First-principles data

crystal	space group	case	functional	remark	ionization energy [eV]	experimental value
hexagonal BN	P-6m2	two-dimensional structure, 1 layer	HSE06	-	6.57	-
monoclinic MoWS4	C2/m	two-dimensional structure, 2 layers	PBE+D3(BJ)	-	5.36	-
low cristobalite (SiO2)	-	(001)-oriented surface, 5.3 Å film	PBEsol	-	7.79	SiO2 (amorphous): ionisation energy = 9.4 eV
monoclinic HfS3	P21/m	two-dimensional structure, 2 layers	PBE+D3(BJ)	-	5.87	-
orthorhombic Ga5P2As2Sb(100) surface	Imm2	8.0 Å film	HSE06+D3(BJ)-ATM	-	5.05	-
rhombohedral GeSb2SeTe3	R3m	two-dimensional structure, 2 layers	HSE06	doubtful	5.37	-
trigonal CdMnTe2(11-20) surface	P3m1	9.0 Å film	PBE	not the ground state	4.82	-
delta-CsPbI3(010) surface	Pnma	9.5 Å film	revPBE	-	5.46	CsPbI3 (orthorhombic perovskite, Pnma): ionisation energy = 6.25 eV (film, UPS with fitted band onset)
M'-YTaO4(010) surface	P2/c	16.6 Å film	PBEsol	-	7.56	-
tetragonal GeS2	P42/nmc	two-dimensional structure, 2 layers	r2SCAN	-	5.90	-
ilmenite NaSbO3(11-20) surface	R-3	8.0 Å film	optB88-vdW	-	7.16	-
Sb2Se2Te	-	Si on the Sb site (Si_Sb) (next to 6 Se) in a sheet, under -1.6% of biaxial strain in its plane, 7.14% Si	HSE06	doubtful: differences from other cells or methods may come from unequal k-meshes, smearings or other settings	5.20	-
wurtzite ZnO(10-10) surface	P63mc	5.7 Å film	HSE06@PBE	-	7.39	ionisation energy = 7.82 eV ((10-10) face)
trigonal ZrSSe	P3m1	two-dimensional structure, 1 layer	PBE+D3(BJ)	-	5.80	-
monoclinic Li2CrO3(010) surface	Cc	8.4 Å film	PBE	-	4.88	-
PbFCl-type BaFI(100) surface	-	9.2 Å film	HSE06@PBE	-	5.84	-
PtSe2	-	neutral vacant Se site (Vac_Se) in a sheet, 36-atom cell	HSE06	doubtful	5.66	-
trigonal Cd2HgS2Se(11-20) surface	P3m1	4.3 Å film	PBE	-	5.78	-
rhombohedral In3GaN4(11-20) surface	R3m	3.4 Å film	r2SCAN	-	5.66	-
Al2O3	-	thin film exposing the (100) face, about 12 Å thick, with Ga for the outermost Al	PBEsol	-	7.18	-
orthorhombic GaAl4P5(100) surface	Imm2	7.8 Å film	PBE+D3(BJ)	-	5.70	-
GaAl2As3	-	thin film exposing the (100) face, about 10 Å thick ({110} on the underlying cubic axes), with Sb for the outermost As	r2SCAN	-	4.88	-
InGa2Sb2As	P3m1	(11-20) surface, 8.6 Å film	PBE	-	4.50	-
rhombohedral MgHgTe2(11-20) surface	R3m	4.6 Å film	r2SCAN	-	5.70	-
orthorhombic SnSeS(110) surface	Imma	10.6 Å film	r2SCAN	-	6.05	-
beta-Si3N4(0001) surface	-	7.3 Å film	PBEsol	-	5.81	-
PbSnSSe	R3m	(11-20) surface, 8.5 Å film	LDA	-	4.80	-
monoclinic Bi2Sb2Se3S3	Cm	two-dimensional structure, 2 layers	WC	doubtful	5.71	-
rhombohedral WSSe	R3m	two-dimensional structure, 1 layer	PBE+D3(BJ)	doubtful	5.03	-
cubic CaCl2(110) surface	Fm-3m	9.4 Å film	PBEsol	-	6.31	-
Bi4Sb2Te4S5	-	two-dimensional structure	PBEsol	-	5.42	-
rhombohedral Hg2Zn3S4Se(11-20) surface	R3m	4.0 Å film	HSE06	-	6.39	-